Formula	Space group	Case	Functional	Remark	Volume [A^3/atom]	observed
ordered Zr0.5Ti0.5MoSi	Pmn21	-	r2SCAN	-	16.0	-
Ag3 Bi1 In1 Sn1	R3	-	PET-OMAD-S (machine-learned potential)	-	21.7	-
Co1 Nb7	Im-3m	-	HSE06	-	17.1	-
Nb1 Ni2 Si2	I4/mmm	-	SevenNet-l3i5 (machine-learned potential)	-	13.1	-
Au5 Pd1 Zn4	Cmmm	-	HSEsol	-	15.3	-
D019 MoCo3	P63/mmc	-	EAM (force field)	-	12.2	volume = 11.69 Å³/atom (diffraction)
W2N3	P63/mmc	-	optB86b-vdW	-	11.3	-
SnGeS2	R-3m	-	PBEsol	-	21.2	-
In2AlP2As	P3m1	-0.8% biaxial strain in the (0001) plane	PBEsol	-	24.2	-
Mg5 S4 Te2 Zn1	P3m1	-	HSE06	-	25.5	-
C5H4Br2OS2	C2/c	-	HSE06+D3(BJ)	-	14.8	volume = 15.00 Å³/atom (100 K, diffraction)
HfTiPd4	Cmmm	-	r2SCAN	-	16.1	-
Mg4HgPbSe4Te2	Cm	-3% biaxial strain in the (010) plane	PBEsol	-	29.6	-
Si1 Te2	I-42d	at 6 GPa	PBEsol	-	26.3	-
trigonal Se	-	-	LDA	doubtful: it relaxed to a cell whose proportions differ from the given one's by over 8%	22.8	volume = 27.10 Å³/atom (diffraction)
SrPtCu4	P-6m2	-	r2SCAN	-	16.3	-